Calculated properties

Measurements on C2K2Pd (P-3m1) find an optical gap of 2.55 eV (at the absorption edge's inflection point, at an unstated temperature, by diffuse reflectance, on a powder). According to HSE, C2K2Pd [#164] has a calculated bandgap energy of 2.27 eV.

According to r²SCAN, a (0 0 1) slab of Nb3P [#86] has an E_surf of 2.43 J/m^2.

At the r2SCANh level, Ni4O8Sr [#166] shows a net spin moment of 0.00 Bohr magnetons per atom.

According to r²SCAN, matlockite-type ClOSm has a shear elastic modulus of 41 GPa and a modulus of elasticity of 106 GPa.

According to r²SCAN, the (100) surface of Ca3Ni4Si4 [Immm] (no spin) has an E_surf of 1.27 J/m^2.

At the r²SCAN level, VF2 [P42/mnm] shows a maximum local magnetic moment of 2.26 μ_B, a net magnetization of 0.00 T and a magnetic energy difference ΔE = E_other − EFM (lowest-energy other order) of -8 meV per magnetic atom.

At the r2SCAN+rVV10 level, SrPd4Sb2 [I4/mcm] shows an enthalpy of formation of -0.66 eV/atom.

At the r2SCAN with the gap of HSE06, with independent particles level, trirutile MgO6Ta2 shows a highest principal refractive index n_max (633 nm) of 2.20.

According to r²SCAN, CrTe4Ti [#12] (remark: the magnetic order is undecided) has a net spin moment of 0.44 Bohr magnetons per atom.

According to r²SCAN, MgNb2O6 [#60] has a largest eigenvalue of κ_lat (r2SCAN, phonon BTE, T = 300 K) of 8.18 W/mK and an increase in κL from natural abundance to isotopically pure at room temperature in r2SCAN of 0.72 %.

At the r²SCAN level, Fe3Ni [#194] shows a crystal density of 7.97 g/cm^3, a ΔE vs. competing phases of 119 meV atom⁻¹, a cohesive energy (E_coh) of 4.61 eV/atom and a DOS at EF of 0.79 per eV per atom.

According to GGA-PBEsol, As2MgNi4 [#136] has a crystal density of 7.38 g/cm^3, a ΔE vs. competing phases of 18 meV atom⁻¹ and a DOS at EF of 0.51 per eV per atom.

According to HSE, Cu2Se2SiTe2Zn [#1] has a calculated bandgap energy of 1.72 eV.

According to r2SCAN+rVV10, Ag2CdGeS4 [Pmn21] has an energy of the next band above the CBM at the same k-point, relative to the CBM of 1.24 eV, a smallest energy separation to the next band among states near the valence band maximum of 0.01 eV, a hole effective mass in the lightest direction of 0.39 mₑ, a largest principal effective mass of holes of 2.19 mₑ, a magnitude of the exchange splitting of the valence band edge of 0.00 eV and a splitting between the top two valence bands at the VBM of 0.06 eV.

According to GGA-PBEsol, C3NbTi5 [#12] has an enthalpy of formation of -0.67 eV/atom.

According to r2SCAN+rVV10, AlF4Tl [#123] has a net spin moment of 0.00 Bohr magnetons per atom.